{"compound": "HfFeAl", "space_group": "#38", "method": "r2SCAN meta-GGA", "shear modulus [GPa]": 88, "Young's modulus [GPa]": 216}
{"compound": "Ba2TiOF6", "space_group": "#9", "observed": "volume 15.49 Å³/atom (diffraction)", "method": "r2SCAN meta-GGA", "volume [Å³/atom]": 15.4}
{"compound": "PuNi3-type YNi3", "method": "r2SCAN meta-GGA", "bulk modulus [GPa]": 144}
{"compound": "La2SnSe (105) surface", "space_group": "#141", "method": "r2SCAN+rVV10", "surface energy [J/m2]": 0.92}
{"compound": "Li3PaS4", "space_group": "#13", "method": "r2SCAN meta-GGA", "electronic permittivity by r2SCAN": 5.79}
{"compound": "ordered NiGe0.125Si0.875", "space_group": "#2", "method": "r2SCAN meta-GGA", "formation energy [eV/atom]": -0.44}
{"compound": "Ruddlesden-Popper strontium orthotitanate", "space_group": "#139", "observed": "formation enthalpy -2287.4 kJ/mol (298 K)", "method": "r2SCAN+rVV10", "formation energy [eV/atom]": -3.42}
{"compound": "Ti4CrC4", "space_group": "#87", "system": "j: 0.3, double counting: fixed, bands: pbesol, kelvin: 600", "method": "PBEsol+DMFT at 600 K with J = 0.3 eV and a fixed double counting, paramagnetic", "paramagnet's gap by DMFT [eV]": 0.0, "mass enhancement by DMFT": 1.30, "electronic heat capacity coefficient γ by DMFT, per formula unit [mJ/(mol K²)]": 16.9, "paramagnet's largest lasting local moment along one axis by DMFT [μB]": 0.50, "largest instantaneous local moment along one axis by DMFT [μB]": 1.83}
{"compound": "YMn7O12", "space_group": "Im-3", "method": "r2SCAN+U", "bulk modulus [GPa]": 204}
{"compound": "ordered GeSe0.5S0.5", "space_group": "#11", "observed": "GeSe0.5S0.5 (alloy, Pnma): smallest direct gap 1.38 eV (polarised absorption and photoreflectance)", "method": "HSE06 hybrid DFT", "calculated least direct gap [eV]": 1.57}
{"compound": "K2NaAlO3", "space_group": "#67", "method": "HSE06 hybrid DFT", "calculated least direct gap [eV]": 4.90}
{"compound": "Ti4CN3", "space_group": "#166", "method": "r2SCAN meta-GGA", "density [g/cm³]": 5.29, "energy above competing phases [meV/atom]": 11, "cohesive energy [eV/atom]": 6.81, "states at Fermi level [per eV per atom]": 0.35}
{"compound": "Ti2VC3", "space_group": "#164", "system": "double counting: fixed, bands: r2scan, kelvin: 600", "method": "r2SCAN+DMFT at 600 K with a fixed double counting, paramagnetic", "paramagnet's gap by DMFT [eV]": 0.0, "mass enhancement by DMFT": 1.14, "electronic heat capacity coefficient γ by DMFT, per formula unit [mJ/(mol K²)]": 5.6, "paramagnet's largest lasting local moment along one axis by DMFT [μB]": 0.13, "largest instantaneous local moment along one axis by DMFT [μB]": 1.70}
{"compound": "Pt5Cu4", "space_group": "#164", "method": "r2SCAN meta-GGA", "density [g/cm³]": 16.43, "energy above competing phases [meV/atom]": 10, "cohesive energy [eV/atom]": 5.05, "states at Fermi level [per eV per atom]": 0.59}
{"compound": "CuMgInTe3", "space_group": "I-42d", "method": "r2SCAN+rVV10", "magnetic moment [μB/atom]": 0.00}
{"compound": "ZnCoFe4O8", "space_group": "#160", "method": "r2SCAN+U", "density [g/cm³]": 5.28, "energy above competing phases [meV/atom]": 10}
{"compound": "ilmenite-type cadmium titanate", "observed": "density 5.8 g/cm³ (ilmenite)", "method": "r2SCAN meta-GGA", "density [g/cm³]": 5.85, "energy above competing phases [meV/atom]": -27, "cohesive energy [eV/atom]": 5.40}
{"compound": "La2NF", "space_group": "#166", "method": "r2SCAN meta-GGA", "volume [Å³/atom]": 18.3}
{"compound": "Ca2PN3", "space_group": "#64", "method": "r2SCAN meta-GGA", "volume [Å³/atom]": 12.5}
{"compound": "AlGeS", "space_group": "#166", "method": "HSE06 hybrid DFT", "calculated least direct gap [eV]": 1.04}
{"compound": "Co2Sc2O3Se2 (105) surface", "space_group": "#71", "method": "r2SCAN meta-GGA", "surface energy [J/m2]": 0.66}
{"compound": "SrPt2", "space_group": "#227", "system": "compare: elements", "observed": "band gap 0 eV (C15, a metal, no gap)", "method": "RPBE", "band gap in RPBE [eV]": 0.00}
{"compound": "LaRu2Si2", "space_group": "I4/mmm", "system": "no spin", "method": "r2SCAN meta-GGA", "volume [Å³/atom]": 17.9}
{"compound": "Mn3Al", "space_group": "#139", "method": "the RPA on the volume (on r2SCAN's orbitals)", "volume by the RPA [Å³ per atom]": 13.02}
{"compound": "LaBi2O4Cl", "space_group": "#14", "method": "r2SCAN meta-GGA", "volume [Å³/atom]": 18.5}
{"compound": "α-silver(II) fluoride (001) surface", "method": "r2SCAN meta-GGA", "ionization potential [eV]": 7.38}
{"compound": "SrCa2Sb2", "space_group": "#164", "method": "r2SCAN+rVV10", "bulk modulus [GPa]": 34}
{"compound": "sulvanite-type copper niobium sulfide (100) surface", "method": "r2SCAN+rVV10", "surface energy [J/m2]": 0.63}
{"compound": "Ag2MgSiTe4", "space_group": "#121", "method": "r2SCAN+rVV10", "density [g/cm³]": 5.24, "energy above competing phases [meV/atom]": 29, "cohesive energy [eV/atom]": 3.15}
{"compound": "Ni6GaSn", "space_group": "#123", "method": "r2SCAN meta-GGA", "remark": "the magnetic order is undecided", "largest atomic moment [μB]": 0.52, "magnetisation [T]": 0.00, "size of the spin polarisation at Fermi level [%]": 0.00, "lead of parallel spins over the best other order [meV per magnetic atom]": -2}
{"compound": "Y4Si3", "space_group": "#220", "method": "r2SCAN meta-GGA", "bulk modulus [GPa]": 73}
{"compound": "NaLiV2O6", "space_group": "#15", "observed": "volume 13.27 Å³/atom (diffraction)", "method": "the RPA on the volume (on PBEsol's orbitals)", "volume by the RPA [Å³ per atom]": 12.48}